According to r2SCAN, Zn₇Ge(SH)₈Cl₈ [P1] has an average volume per atom of 20.7 Å³/atom.

At the r2SCAN level, Ti₃VC₄ [Cmmm] shows an average volume per atom of 9.8 Å³/atom.

At the HSE06 level, Si₉P₄S₁₂ [P-43m] (spin-restricted) shows an average volume per atom of 46.5 Å³/atom.

At the r2SCAN level, Sn₂NbO₄ [P4₂/m] shows an average volume per atom of 16.3 Å³/atom.

According to r2SCAN, Ta₂Os [I4/mmm] has an average volume per atom of 16.6 Å³/atom.

According to HSE06, Cu₁₁Hg₆BeAlSn₅Te₂₄ [P1] has an average volume per atom of 30.2 Å³/atom.

At the r2SCAN level, anti-Ruddlesden–Popper Ca₄As₂O shows an average volume per atom of 22.6 Å³/atom.

According to PBEsol, Na₈Ba₃SrMg₄(PO₄)₈ [P-3] has an average volume per atom of 12.0 Å³/atom.

According to r2SCAN, Al₃Mo₈N₁₆ [P2/m] has an average volume per atom of 10.7 Å³/atom.

At the r2SCAN level, Ni₄Zn₃Te [P4/nmm] shows an average volume per atom of 14.3 Å³/atom.

According to r2SCAN, YbGa3 [P63/mmc] has an average volume per atom of 18.9 Å³/atom.

At the r2SCAN+rVV10 level, PaVO₅ [Pnma] shows an average volume per atom of 19.8 Å³/atom.

At the r2SCAN+rVV10 level, SnS [Pca2₁] shows an average volume per atom of 27.0 Å³/atom. In experiments on SnS (Pnma), the volume is 24.19 Å³/atom (diffraction).

According to r2SCAN, chalcopyrite CaGeN₂ has an average volume per atom of 13.1 Å³/atom.

According to r2SCAN, half-Heusler ZrPdBi has an average volume per atom of 23.0 Å³/atom.

According to LDA, WNiP [P-62m] has an average volume per atom of 11.8 Å³/atom.

According to r2SCAN, Rb₂Ti₂O₅ [Pbam] has an average volume per atom of 14.8 Å³/atom.

At the r2SCAN+rVV10 level, Cu₂HgGeTe₄ [P2₁/m] shows an average volume per atom of 28.0 Å³/atom.

According to r2SCAN+rVV10, MgCd₄O₅ [R-3m] has an average volume per atom of 12.2 Å³/atom.

At the r2SCAN level, EuCuSnGe₂₄Si₃₂P₅ [P1] shows an average volume per atom of 21.3 Å³/atom.

At the r2SCAN level, Ga4As3N [P-43m] shows an average volume per atom of 19.4 Å³/atom.

At the PBEsol level, BaIrSi [Cmce] shows an average volume per atom of 25.6 Å³/atom.

According to r2SCAN, Ag2CrO4 [Fddd] has an average volume per atom of 13.8 Å³/atom. In experiments on Ag2CrO4 (Pnma), the volume is 13.99 Å³/atom (diffraction).

At the r2SCAN level, LuHfTaN₄ [Pnma] shows an average volume per atom of 11.7 Å³/atom.

According to r2SCAN+rVV10, ilmenite-type NiMnO₃ [R-3] has an average volume per atom of 9.2 Å³/atom.

At the r2SCAN level, Sr8CuNiFe2Ge4O24 [P4mm] shows an average volume per atom of 11.0 Å³/atom.

At the r2SCAN+rVV10 level, Rh5Bi8 [P-1] shows an average volume per atom of 23.5 Å³/atom.

According to r2SCAN+rVV10, CdAl₄As₂S₄ [C222] has an average volume per atom of 22.5 Å³/atom.

At the r2SCAN level, Ba₂La₃AsSe₂S₂ [I4/mmm] shows an average volume per atom of 30.3 Å³/atom.

At the r2SCAN level, Hf₂Zr₂NbC₄N [C2/m] shows an average volume per atom of 12.2 Å³/atom.

At the r2SCAN level, Ni₃Ga₃Al [I4₁/acd] shows an average volume per atom of 13.0 Å³/atom.

At the r2SCAN+rVV10 level, Ti3C2O2 [R-3m] shows an average volume per atom of 10.8 Å³/atom.